Relaxed structures from a DFT study of interstitial F in LiNbO3 (R3c)

They can include metastable forms and reference structures, such as a clean host or a free molecule. Learned potentials proposed many of the starting structures, and made any amorphous part.

A periodic cell (FLi38Nb38O114, charge -2, atomic moments summing to 0.9 μB), relaxed in r2SCAN:
191
Lattice="7.7065 10.3818 4.6279 12.8441 -1.4831 -4.6279 -5.1376 11.8649 -4.6279" pbc="T T T"
Li 7.694 10.382 -9.245
O 8.379 8.953 -7.665
O 6.117 10.479 -7.684
O 8.575 11.695 -7.679
Li 7.726 13.383 -6.951
Li 5.133 8.895 -6.915
Li 10.265 8.908 -6.925
Nb 10.27 5.951 -6.237
Nb 2.562 10.382 -6.239
Nb 7.675 10.381 -6.233
Nb 10.251 14.818 -6.247
O 9.273 4.585 -5.36
O 6.804 5.766 -5.359
O 11.933 5.795 -5.35
O 4.436 7.47 -5.351
O 9.578 7.493 -5.362
O 1.569 9.016 -5.357
O 6.699 9.016 -5.362
O 11.843 9.04 -5.357
O -0.898 10.212 -5.355
O 9.361 10.234 -5.376
O 1.882 11.919 -5.368
O 6.995 11.921 -5.353
O 12.152 11.923 -5.365
O 4.138 13.493 -5.376
O 6.823 14.661 -5.351
O 9.594 16.375 -5.36
O 11.852 17.922 -5.368
O 12.093 2.956 -5.315
O 4.227 10.192 -5.339
O 9.266 13.439 -5.336
O 11.953 14.614 -5.327
Li 10.265 2.979 -4.594
Li 7.692 7.429 -4.618
Li 12.829 7.475 -4.611
Li 0.004 11.872 -4.616
Li 5.122 11.877 -4.629
Li 10.27 11.871 -4.615
Li 7.702 16.33 -4.633
Li 12.827 16.303 -4.631
Li 2.55 7.42 -4.529
Nb 12.936 4.474 -4.042
Nb 10.273 -0.007 -3.932
Nb 7.699 4.454 -3.922
Nb 0.002 8.909 -3.916
Nb 5.101 8.879 -3.89
Nb 10.248 8.929 -3.924
Nb -2.587 13.333 -3.921
Nb 7.712 13.346 -3.934
Nb 2.608 13.354 -3.943
Nb 12.831 13.369 -3.927
Nb 10.272 17.795 -3.921
Nb 15.404 17.796 -3.918
O 8.586 -0.197 -3.055
O 5.811 1.54 -3.052
O 8.677 3.084 -3.05
O 13.962 3.119 -3.079
O 11.174 4.164 -3.082
O 8.413 5.993 -3.057
O 6.131 7.519 -3.058
O 8.561 8.744 -3.058
O 13.735 8.675 -3.059
O 16.072 10.447 -3.059
O 0.678 10.459 -3.063
O 10.954 10.478 -3.067
O 3.558 11.966 -3.053
O 0.908 13.173 -3.062
O 1.063 16.391 -3.078
O 10.959 1.485 -3.018
O 3.547 3.085 -3.041
O 6.02 4.284 -3.049
O 3.209 5.982 -3.018
O 1.003 7.574 -3.032
O 11.177 7.623 -2.966
O -1.688 8.728 -3.046
O 3.468 8.655 -2.986
O 5.81 10.429 -3.039
O -1.587 11.976 -3.05
O 8.681 11.98 -3.032
O 13.822 11.983 -3.04
O 6.026 13.164 -3.037
O 11.162 13.172 -3.035
O 16.294 13.178 -3.043
O -1.881 14.849 -3.031
O 3.282 14.875 -3.032
O 8.383 14.894 -3.042
O 13.529 14.892 -3.031
O 6.112 16.424 -3.009
O 11.262 16.428 -3.046
O 16.394 16.431 -3.043
O 3.44 17.631 -3.019
O 8.6 17.623 -3.036
O 13.72 17.621 -3.041
O 10.964 19.329 -3.04
O 13.1 5.956 -2.827
Li 0.024 5.909 -2.467
Li 7.712 1.479 -2.308
Li 10.334 5.898 -2.345
Li 15.492 5.92 -2.289
Li 5.105 5.957 -2.308
Li 2.56 10.34 -2.312
Li 7.687 10.384 -2.301
Li 12.831 10.373 -2.311
Li 0.016 14.834 -2.313
Li 5.146 14.82 -2.292
Li 10.265 14.823 -2.3
Li 15.408 14.834 -2.294
Li 7.694 19.28 -2.293
Nb 10.316 3.021 -1.658
Nb 5.139 2.947 -1.615
Nb -0.027 2.969 -1.611
Nb 7.722 7.413 -1.613
Nb 12.842 7.415 -1.575
Nb 17.992 7.421 -1.619
Nb 0.006 11.884 -1.619
Nb 5.141 11.868 -1.619
Nb 10.271 11.865 -1.609
Nb 15.39 11.858 -1.614
Nb 2.563 16.318 -1.614
Nb 7.699 16.309 -1.605
Nb 12.833 16.317 -1.605
Nb 5.13 20.758 -1.599
Nb 2.501 7.353 -1.459
O 1.389 5.796 -1.085
O 1.85 9.072 -0.857
O 6.763 6.022 -0.754
O 4.289 7.176 -0.789
O 9.586 13.41 -0.757
O 1.859 0.05 -0.72
O 4.137 1.596 -0.733
O 1.661 2.766 -0.744
O 6.812 2.79 -0.737
O 4.448 4.482 -0.718
O 9.604 4.529 -0.721
O 9.368 7.256 -0.699
O 14.534 7.253 -0.718
O 7.006 8.946 -0.741
O 17.284 8.946 -0.743
O 12.115 9.018 -0.719
O 4.153 10.504 -0.73
O 9.278 10.492 -0.733
O 14.413 10.495 -0.729
O 19.537 10.476 -0.746
O 1.67 11.733 -0.726
O 6.813 11.683 -0.733
O 11.942 11.71 -0.717
O 17.069 11.682 -0.727
O 4.449 13.407 -0.733
O 14.723 13.41 -0.734
O 1.581 14.949 -0.722
O 6.714 14.949 -0.72
O 11.842 14.953 -0.723
O 4.246 16.134 -0.725
O 9.374 16.142 -0.721
O 1.868 17.848 -0.719
O 7.023 17.852 -0.717
O 4.132 19.397 -0.711
O 1.682 20.583 -0.732
O 11.829 6.122 -0.581
Li 2.546 4.389 -0.051
Li 7.735 4.436 0.013
Li 5.133 8.878 -0.022
Li 10.27 8.904 0.022
Li 15.414 8.902 0.013
Li 7.713 13.341 0.008
Li 12.842 13.348 0.014
Li 2.564 13.357 0.018
Li 5.133 17.799 0.015
F 2.159 7.127 0.585
Nb 5.191 5.915 0.69
Nb 10.271 5.926 0.728
Nb 2.563 10.378 0.672
Nb 7.709 10.37 0.701
Nb 12.811 10.363 0.699
Nb 5.12 14.829 0.707
Nb 10.267 14.832 0.711
O 8.556 14.577 1.502
O 5.835 7.487 1.559
O 10.935 7.478 1.634
O 8.696 9.006 1.586
O 13.82 9.013 1.588
O 3.588 9.07 1.583
O 6.035 10.21 1.586
O 11.15 10.214 1.612
O 8.387 11.891 1.585
O 6.102 13.452 1.581
O 5.819 16.369 1.586
O 3.669 5.657 1.735
Li 7.703 7.415 2.33
Li 5.115 11.854 2.318
Li 10.256 11.868 2.334

A periodic cell (FLi16Nb16O48, charge +1), relaxed in r2SCAN with forces of up to 0.18 eV/Å left:
81
Lattice="-5.1376 -8.8986 0 -10.2753 0 0 -5.1376 -2.9662 -9.2559" pbc="T T T"
Li -15.445 -11.808 -9.247
Li -10.306 -11.772 -9.23
Li -7.781 -7.366 -9.243
Nb -15.475 -5.799 -8.614
Nb -10.321 -5.838 -8.556
Nb -17.988 -10.359 -8.544
Nb -12.88 -10.328 -8.535
O -9.249 -7.165 -7.773
O -9.416 -10.574 -7.683
O -14.551 -10.499 -7.665
O -14.51 -7.285 -7.684
O -9.592 -4.315 -7.67
O -6.745 -2.785 -7.654
O -17.382 -8.82 -7.607
O -12.18 -8.771 -7.646
O -11.968 -6.075 -7.624
O -6.815 -6.072 -7.617
O -14.759 -4.373 -7.636
O -11.867 -2.806 -7.648
Li -10.257 -8.855 -7.446
Li -15.523 -8.91 -6.909
Li -12.873 -4.394 -6.876
Li -7.726 -4.374 -6.915
Nb -13.104 -7.345 -6.376
Nb -7.69 -7.31 -6.246
Nb -10.274 -2.943 -6.23
Nb -5.185 -2.889 -6.201
O -9.318 -8.497 -5.748
O -16.235 -7.512 -5.371
O -13.576 -5.805 -5.372
O -6.168 -4.289 -5.352
O -16.036 -10.274 -5.349
O -11.031 -10.308 -5.27
O -13.81 -8.741 -5.344
O -8.424 -5.848 -5.33
O -11.301 -4.266 -5.332
O -13.777 -3.098 -5.341
O -8.608 -3.123 -5.336
F -11.37 -7.393 -5.223
O -8.171 -8.856 -4.919
Li -12.9 -10.336 -4.602
Li -5.185 -5.864 -4.618
Li -10.303 -5.846 -4.565
Li -12.656 -1.696 -4.616
Nb -10.303 -8.9 -3.872
Nb -15.426 -8.808 -3.918
Nb -12.894 -4.428 -3.903
Nb -7.713 -4.395 -3.899
O -9.659 -7.314 -3.064
O -12.206 -2.853 -3.05
O -11.968 -9.011 -3.015
O -6.765 -9.04 -2.972
O -14.72 -7.29 -3.025
O -11.897 -5.76 -3.016
O -6.744 -5.782 -3.031
O -9.41 -4.595 -3.032
O -4.292 -4.573 -3.036
O -7.047 -2.874 -3.002
O -9.277 -1.303 -3.039
O -4.235 -1.335 -2.933
Li -10.302 -2.91 -2.406
Li -12.854 -7.358 -2.294
Li -7.74 -7.368 -2.309
Li -5.192 -2.943 -2.254
Nb -10.309 -5.867 -1.59
Nb -5.162 -5.886 -1.608
Nb -7.76 -1.428 -1.603
Nb -2.623 -1.429 -1.606
O -13.569 -8.802 -0.712
O -8.407 -8.779 -0.721
O -11.308 -7.247 -0.718
O -6.159 -7.222 -0.696
O -13.788 -6.068 -0.683
O -8.636 -6.06 -0.716
O -11.019 -4.351 -0.715
O -5.838 -4.333 -0.721
O -8.728 -2.817 -0.706
O -3.575 -2.789 -0.73
O -11.192 -1.601 -0.692
O -6.07 -1.601 -0.717
Li -7.713 -4.408 -0.094

A periodic cell (FLi38Nb38O114, charge +3), relaxed in r2SCAN with forces of up to 0.12 eV/Å left:
191
Lattice="7.7065 10.3818 4.6279 12.8441 -1.4831 -4.6279 -5.1376 11.8649 -4.6279" pbc="T T T"
O 8.393 8.95 -7.677
O 6.133 10.487 -7.679
O 8.597 11.684 -7.665
Li 10.28 8.89 -6.994
Li 5.132 8.882 -6.926
Li 7.714 13.341 -6.926
Nb 10.306 5.855 -6.276
Nb 2.57 10.372 -6.222
Nb 7.685 10.354 -6.244
Nb 10.262 14.834 -6.218
O 9.278 4.556 -5.366
O 6.785 5.718 -5.352
O 9.566 7.44 -5.379
O 6.694 8.999 -5.361
O 11.843 8.992 -5.375
O 4.245 10.172 -5.352
O 9.268 13.464 -5.361
O 12.104 3.067 -5.314
O 11.947 5.765 -5.342
O 4.419 7.431 -5.331
O 1.572 9.011 -5.347
O -0.895 10.184 -5.343
O 9.365 10.177 -5.348
O 1.892 11.917 -5.349
O 7.033 11.894 -5.336
O 12.133 11.906 -5.334
O 4.155 13.451 -5.34
O 6.819 14.638 -5.343
O 11.929 14.635 -5.331
O 9.586 16.371 -5.331
O 11.867 17.896 -5.323
Li 10.214 11.848 -4.829
Li 7.643 7.386 -4.683
Li 10.259 2.965 -4.567
Li 2.531 7.407 -4.617
Li 12.861 7.424 -4.603
Li 5.141 11.826 -4.625
Li -0.002 11.863 -4.62
Li 7.703 16.303 -4.612
Li 12.828 16.288 -4.577
Nb 7.684 4.374 -3.95
Nb 10.228 8.731 -4.027
Nb 10.285 -0.015 -3.919
Nb 12.844 4.468 -3.879
Nb 0.008 8.897 -3.904
Nb 5.11 8.872 -3.914
Nb -2.579 13.349 -3.904
Nb 2.562 13.342 -3.904
Nb 12.881 13.333 -3.944
Nb 7.684 13.353 -3.92
Nb 10.245 17.801 -3.888
Nb 15.398 17.793 -3.909
O 8.415 5.961 -3.055
O 6.127 7.508 -3.051
O 8.589 8.685 -3.079
O 5.806 10.42 -3.058
O 11.046 10.363 -3.095
O 16.403 16.433 -3.053
O 8.613 -0.198 -3.049
O 5.829 1.537 -3.027
O 10.967 1.53 -3.038
O 8.709 3.069 -3.044
O 13.833 3.09 -3.037
O 3.649 3.153 -3.006
O 6.06 4.291 -3.004
O 11.172 4.274 -3.013
O 3.27 6.001 -3.011
O 13.547 6.002 -3.025
O 1.011 7.519 -3.043
O 11.268 7.511 -3.037
O -1.674 8.706 -3.044
O 3.453 8.712 -3.012
O 13.755 8.693 -3.031
O 0.685 10.431 -3.025
O 16.103 10.454 -3.034
O -1.577 11.99 -3.038
O 3.562 11.964 -3.035
O 8.724 11.996 -3.039
O 13.808 11.969 -3.028
O 0.893 13.161 -3.02
O 6.027 13.156 -3.03
O 11.133 13.186 -2.968
O 16.256 13.182 -3.036
O -1.901 14.9 -3.045
O 3.241 14.873 -3.013
O 8.395 14.867 -3.024
O 13.497 14.863 -3.028
O 0.983 16.439 -3.022
O 6.13 16.411 -3.028
O 11.275 16.436 -3.041
O 3.449 17.608 -3.028
O 8.595 17.602 -2.995
O 13.736 17.593 -3.008
O 10.968 19.327 -3.034
Li 7.71 10.379 -2.647
Li 10.282 14.928 -2.401
Li 7.719 1.457 -2.291
Li 5.126 5.944 -2.263
Li 10.308 5.886 -2.277
Li 15.408 5.94 -2.291
Li 0.019 5.951 -2.305
Li 12.95 10.296 -2.289
Li 2.557 10.373 -2.297
Li -0.018 14.832 -2.317
Li 5.118 14.813 -2.294
Li 15.384 14.852 -2.307
Li 7.698 19.268 -2.287
Nb 10.447 11.686 -1.891
Nb 7.741 7.26 -1.698
Nb 10.273 2.94 -1.59
Nb 5.178 2.99 -1.566
Nb 2.542 7.431 -1.57
Nb 12.86 7.395 -1.584
Nb 17.96 7.352 -1.577
Nb 5.101 11.84 -1.623
Nb 15.427 11.849 -1.598
Nb -0.007 11.857 -1.594
Nb 2.552 16.328 -1.603
Nb 7.667 16.283 -1.591
Nb 12.81 16.288 -1.588
Nb 5.146 20.759 -1.598
Nb -0.031 3.06 -1.546
O 9.285 10.268 -0.979
O 1.911 0.082 -0.757
O 1.666 2.777 -0.754
O 17.333 8.959 -0.77
O 19.565 10.511 -0.765
O 6.802 11.631 -0.768
O 4.174 1.621 -0.708
O 6.857 2.791 -0.708
O 4.468 4.515 -0.688
O 9.594 4.493 -0.717
O 1.556 6.047 -0.722
O 6.719 6.03 -0.724
O 11.851 6.049 -0.705
O 4.23 7.217 -0.715
O 9.368 7.216 -0.729
O 14.543 7.221 -0.716
O 6.926 8.867 -0.728
O 12.193 8.948 -0.735
O 1.874 8.963 -0.7
O 4.134 10.479 -0.725
O 14.421 10.492 -0.734
O 1.667 11.682 -0.709
O 11.918 11.65 -0.72
O 17.084 11.697 -0.715
O 4.453 13.383 -0.705
O 14.704 13.391 -0.709
O 1.551 14.944 -0.704
O 6.664 14.932 -0.725
O 11.772 14.896 -0.742
O 9.362 15.972 -0.726
O 4.222 16.137 -0.714
O 1.861 17.846 -0.714
O 7.037 17.823 -0.705
O 4.123 19.41 -0.748
O 1.681 20.584 -0.75
O 9.418 12.939 -0.307
Li 2.567 4.446 0.02
Li 7.72 4.429 0.047
Li 5.052 8.847 -0.015
Li 10.394 8.795 0.005
Li 15.446 8.888 0.011
Li 2.557 13.336 0.005
Li 7.439 13.336 0.015
Li 12.8 13.327 0.032
Li 5.127 17.816 -0.004
Nb 7.859 10.172 0.28
Nb 5.123 5.939 0.734
Nb 10.266 5.902 0.72
Nb 2.573 10.392 0.72
Nb 12.884 10.368 0.73
Nb 5.079 14.826 0.708
Nb 10.307 14.877 0.774
O 9.442 12.034 0.852
O 8.707 9.08 1.546
F 6.06 10.248 1.538
O 8.15 11.954 1.462
O 3.463 5.774 1.617
O 5.831 7.512 1.569
O 10.935 7.461 1.581
O 3.605 9.039 1.586
O 13.854 8.993 1.591
O 11.212 10.162 1.597
O 6.099 13.499 1.608
O 8.61 14.635 1.634
O 5.828 16.365 1.586
Li 7.709 7.436 2.332
Li 5.164 11.871 2.33
Li 10.546 11.858 2.473
Li 7.718 10.385 4.577

A periodic cell (FLi16Nb16O48, charge +3), relaxed in r2SCAN with forces of up to 0.42 eV/Å left:
81
Lattice="-5.1376 -8.8986 0 -10.2753 0 0 -5.1376 -2.9662 -9.2559" pbc="T T T"
Li -15.267 -11.719 -9.167
Li -12.862 -7.422 -9.183
O -12.577 -4.096 -9.171
Li -5.213 -2.988 -9.124
Nb -18.017 -10.065 -8.577
Nb -12.814 -10.344 -8.499
Nb -15.424 -5.946 -8.516
Nb -10.218 -5.94 -8.446
O -9.309 -10.555 -7.658
O -11.954 -6.082 -7.68
O -6.838 -6.102 -7.652
O -14.727 -4.388 -7.672
O -14.5 -10.593 -7.615
O -12.149 -8.808 -7.623
O -14.418 -7.281 -7.64
O -9.267 -7.298 -7.599
O -9.639 -4.349 -7.585
O -6.681 -2.818 -7.64
O -17.203 -8.765 -7.542
F -11.896 -2.658 -7.44
Li -7.653 -4.421 -7
Li -15.327 -8.894 -6.88
Li -12.861 -4.434 -6.865
Li -10.291 -8.907 -6.842
Nb -12.825 -7.37 -6.215
Nb -7.679 -7.397 -6.17
Nb -5.107 -2.969 -6.204
Nb -10.168 -2.918 -6.103
O -10.903 -10.295 -5.365
O -16.061 -10.272 -5.304
O -13.854 -8.712 -5.315
O -8.664 -8.727 -5.303
O -11.169 -7.587 -5.316
O -13.492 -5.826 -5.346
O -8.42 -5.825 -5.334
O -11.229 -4.281 -5.302
O -6.118 -4.32 -5.326
O -13.72 -3.145 -5.32
O -16.288 -7.494 -5.231
O -8.523 -3.068 -5.228
Li -12.773 -10.247 -4.814
Li -7.703 -10.374 -4.611
Li -10.314 -5.948 -4.558
Li -15.324 -5.828 -4.641
Nb -7.728 -4.555 -3.959
Nb -10.295 -8.894 -3.877
Nb -15.443 -8.792 -3.91
Nb -12.8 -4.436 -3.895
O -11.995 -9.15 -3.063
O -6.812 -9.047 -3.003
O -9.629 -7.358 -2.978
O -11.818 -5.803 -3.006
O -6.705 -5.849 -2.987
O -4.223 -4.696 -3.028
O -9.343 -4.633 -3.008
O -6.89 -3.004 -2.97
O -12.204 -2.897 -2.973
O -9.334 -1.41 -3.021
O -4.15 -1.346 -3.011
O -14.664 -7.42 -2.881
Li -12.756 -7.429 -2.474
Li -4.966 -3.029 -2.384
Li -7.768 -7.419 -2.235
Li -10.399 -3.032 -2.238
Nb -7.854 -1.78 -1.904
Nb -5.219 -5.877 -1.603
Nb -2.566 -1.412 -1.593
Nb -10.273 -5.927 -1.545
O -8.826 -2.997 -0.845
O -8.358 -8.775 -0.7
O -6.084 -7.262 -0.653
O -8.594 -6.098 -0.678
O -11.021 -4.404 -0.699
O -5.809 -4.329 -0.697
O -3.699 -2.72 -0.703
O -11.198 -1.666 -0.689
O -13.315 -8.94 -0.566
O -11.257 -7.279 -0.599
O -13.729 -6.035 -0.649
O -6.13 -1.332 -0.592
Li -2.574 -4.244 -0.065

A periodic cell (FLi16Nb16O48, charge +2, atomic moments summing to 0.9 μB), relaxed in r2SCAN with forces of up to 0.41 eV/Å left:
81
Lattice="-5.1376 -8.8986 0 -10.2753 0 0 -5.1376 -2.9662 -9.2559" pbc="T T T"
Li -15.336 -2.999 -9.253
Li -12.823 -7.377 -9.217
Li -17.907 -7.326 -9.25
Nb -17.978 -10.266 -8.629
Nb -12.701 -10.326 -8.596
Nb -15.365 -5.911 -8.574
Nb -10.201 -5.902 -8.548
O -11.764 -2.796 -7.792
O -9.311 -10.535 -7.673
O -14.468 -10.426 -7.694
O -17.223 -8.825 -7.668
O -12.105 -8.809 -7.667
O -9.226 -7.263 -7.654
O -14.329 -7.227 -7.671
O -6.754 -6.12 -7.685
O -14.717 -4.338 -7.696
O -9.483 -4.343 -7.686
O -6.689 -2.813 -7.663
O -11.867 -6.041 -7.622
Li -12.858 -4.399 -7.266
Li -7.596 -4.474 -6.977
Li -10.228 -8.857 -6.894
Li -15.332 -8.736 -6.934
Nb -10.256 -2.739 -6.558
Nb -12.792 -7.357 -6.206
Nb -7.652 -7.411 -6.24
Nb -5.093 -2.937 -6.239
O -11.594 -4.178 -5.581
O -10.908 -10.283 -5.377
O -8.645 -8.756 -5.353
O -13.792 -8.742 -5.361
O -16.247 -7.621 -5.359
O -8.252 -5.831 -5.351
O -6.094 -4.306 -5.359
F -8.4 -2.951 -5.441
O -15.994 -10.377 -5.338
O -11.117 -7.567 -5.341
O -13.534 -5.875 -5.284
O -10.318 -4.49 -5.328
O -13.734 -3.126 -5.31
Li -15.405 -5.964 -4.701
Li -12.761 -10.283 -4.606
Li -12.775 -1.48 -4.59
Li -10.05 -6.167 -4.48
Nb -15.337 -8.858 -3.901
Nb -10.223 -8.918 -3.923
Nb -7.574 -4.468 -3.885
Nb -12.96 -4.44 -3.834
O -11.901 -9.07 -3.052
O -6.755 -9.088 -3.059
O -11.797 -5.74 -3.094
O -9.293 -4.584 -3.064
O -12.132 -2.92 -3.063
O -6.96 -2.89 -3.055
O -9.221 -1.351 -3.053
O -9.546 -7.355 -3.042
O -14.682 -7.321 -3.012
O -6.68 -5.833 -2.988
O -4.327 -4.563 -2.974
O -4.097 -1.355 -3.029
Li -12.747 -7.397 -2.377
Li -7.695 -7.456 -2.332
Li -10.241 -2.945 -2.349
Li -5.12 -2.88 -2.253
Nb -10.208 -5.883 -1.624
Nb -5.112 -5.903 -1.571
Nb -7.676 -1.464 -1.618
Nb -2.513 -1.459 -1.609
O -11.237 -7.24 -0.79
O -13.472 -8.814 -0.733
O -8.336 -8.817 -0.736
O -6.058 -7.317 -0.709
O -8.54 -6.087 -0.742
O -13.677 -6.033 -0.728
O -10.902 -4.355 -0.743
O -5.794 -4.405 -0.661
O -8.641 -2.824 -0.724
O -3.523 -2.827 -0.734
O -5.99 -1.666 -0.733
O -11.115 -1.647 -0.741
Li -10.256 -8.865 -0.265

A periodic cell (FLi16Nb16O48, charge +2, atomic moments summing to 0.9 μB), relaxed in r2SCAN with forces of up to 0.48 eV/Å left:
81
Lattice="-5.1376 -8.8986 0 -10.2753 0 0 -5.1376 -2.9662 -9.2559" pbc="T T T"
O -16.202 -9.666 -9.193
Li -12.833 -7.381 -9.198
Li -5.275 -3.008 -9.232
Li -10.158 -3.117 -9.121
Nb -18.169 -10.546 -8.605
Nb -12.841 -10.333 -8.527
Nb -15.444 -5.91 -8.518
Nb -10.293 -5.933 -8.494
O -12.179 -8.798 -7.652
O -14.462 -7.286 -7.653
O -11.882 -2.793 -7.655
O -14.529 -10.541 -7.643
O -9.425 -10.499 -7.583
O -9.291 -7.275 -7.604
O -6.85 -6.163 -7.632
O -11.983 -6.088 -7.644
O -14.779 -4.362 -7.635
O -9.619 -4.369 -7.63
O -6.723 -2.801 -7.634
F -17.418 -8.876 -7.431
Li -7.739 -4.386 -6.985
Li -10.313 -8.84 -6.862
Li -12.874 -4.448 -6.896
Li -15.433 -8.874 -6.831
Nb -12.89 -7.383 -6.214
Nb -10.283 -2.929 -6.18
Nb -5.169 -2.93 -6.181
Nb -7.782 -7.301 -6.121
O -16.119 -10.284 -5.326
O -10.988 -10.314 -5.294
O -13.888 -8.735 -5.329
O -8.743 -8.729 -5.308
O -16.361 -7.552 -5.307
O -11.222 -7.589 -5.324
O -13.536 -5.84 -5.316
O -8.473 -5.796 -5.257
O -11.289 -4.292 -5.327
O -6.154 -4.345 -5.32
O -13.769 -3.116 -5.32
O -8.607 -3.095 -5.318
Li -10.363 -5.925 -4.678
Li -12.884 -10.3 -4.618
Li -7.741 -10.335 -4.613
Li -15.38 -5.941 -4.585
Nb -15.452 -8.869 -3.886
Nb -10.284 -8.843 -3.883
Nb -12.856 -4.393 -3.891
Nb -7.621 -4.396 -3.929
O -9.58 -7.271 -3.078
O -11.973 -9.025 -2.986
O -6.841 -9.041 -3.004
O -14.762 -7.308 -3.018
O -11.841 -5.763 -2.998
O -6.728 -5.745 -2.967
O -4.238 -4.611 -2.988
O -9.363 -4.489 -2.988
O -12.19 -2.852 -3.021
O -7 -2.861 -2.997
O -9.296 -1.313 -3.007
O -4.181 -1.318 -2.994
Li -12.888 -7.353 -2.574
Li -7.709 -7.39 -2.274
Li -10.335 -2.831 -2.263
Li -5.101 -2.945 -2.246
Nb -10.141 -5.712 -1.742
Nb -5.111 -5.911 -1.558
Nb -7.702 -1.517 -1.614
Nb -2.606 -1.444 -1.584
O -11.158 -7.571 -0.992
O -8.576 -6.081 -0.751
O -10.989 -4.294 -0.766
O -8.397 -8.791 -0.695
O -6.11 -7.265 -0.684
O -13.661 -6.108 -0.667
O -5.803 -4.38 -0.684
O -8.715 -2.816 -0.694
O -3.607 -2.797 -0.691
O -11.214 -1.647 -0.687
O -6.075 -1.636 -0.664
O -13.637 -8.864 -0.648
Li -2.583 -4.364 -0.036

A periodic cell (FLi16Nb16O48, charge +7, atomic moments summing to 1.7 μB), relaxed in r2SCAN with forces of up to 0.35 eV/Å left:
81
Lattice="-5.1376 -8.8986 0 -10.2753 0 0 -5.1376 -2.9662 -9.2559" pbc="T T T"
Li -12.931 -7.4 -9.244
Li -7.679 -7.398 -9.16
Nb -18.126 -10.279 -8.636
Nb -15.453 -5.926 -8.574
Nb -13.173 -10.255 -8.496
Nb -10.293 -5.923 -8.542
F -11.454 -11.269 -8.42
O -17.38 -8.812 -7.704
O -12.24 -8.834 -7.668
O -14.918 -4.317 -7.658
O -9.551 -4.339 -7.655
O -12.04 -2.963 -7.731
O -9.318 -10.546 -7.557
O -14.812 -10.422 -7.627
O -14.405 -7.19 -7.6
O -9.325 -7.235 -7.606
O -6.814 -6.17 -7.645
O -11.962 -6.019 -7.605
Li -15.55 -8.683 -7.302
Li -13.106 -4.49 -7.061
Li -10.32 -8.913 -6.964
Li -7.752 -4.712 -6.911
Nb -10.592 -3.06 -6.599
O -7.614 -2.65 -6.535
Nb -12.746 -7.288 -6.275
Nb -7.733 -7.437 -6.22
Nb -5.146 -2.957 -6.178
O -8.491 -2.974 -5.594
O -13.705 -8.843 -5.367
O -11.125 -7.549 -5.357
O -16.241 -10.47 -5.34
O -10.874 -10.282 -5.303
O -8.666 -8.778 -5.327
O -16.276 -7.691 -5.35
Li -15.425 -5.964 -5.255
O -8.322 -5.824 -5.343
O -11.206 -4.334 -5.302
O -6.138 -4.333 -5.286
O -13.77 -3.208 -5.347
O -13.52 -5.904 -5.236
Li -10.156 -5.914 -4.652
Li -2.759 -1.543 -4.679
Li -12.615 -10.287 -4.443
Nb -15.253 -9.187 -4.415
Nb -12.675 -4.367 -3.979
Nb -10.245 -8.796 -3.938
Nb -7.638 -4.545 -3.839
O -9.621 -7.236 -3.051
O -9.368 -4.58 -3.081
O -7.045 -2.915 -3.077
O -12.163 -2.798 -3.053
O -9.243 -1.35 -3.104
O -11.864 -9.107 -3.013
O -11.95 -5.771 -2.953
O -4.23 -4.351 -2.999
O -3.954 -1.158 -3.001
O -14.91 -7.544 -2.818
O -6.706 -5.883 -2.834
O -6.461 -8.79 -2.739
Li -5.176 -2.618 -2.533
Li -12.735 -7.504 -2.26
Li -10.251 -2.908 -2.325
Li -7.933 -7.343 -2.243
O -5.58 -8.087 -1.968
Nb -5.036 -5.469 -1.796
Nb -10.365 -5.874 -1.648
Nb -7.716 -1.513 -1.599
Nb -2.609 -1.544 -1.498
O -13.5 -8.821 -0.772
O -11.157 -1.673 -0.753
O -5.999 -1.712 -0.77
O -8.324 -8.785 -0.666
O -11.288 -7.229 -0.727
O -13.885 -6.12 -0.727
O -8.598 -6.129 -0.694
O -10.968 -4.365 -0.704
O -3.557 -2.889 -0.65
O -8.707 -2.825 -0.692
O -5.913 -4.389 -0.597
Li -10.322 -8.892 -0.513
Li -10.093 -0.233 -0.004
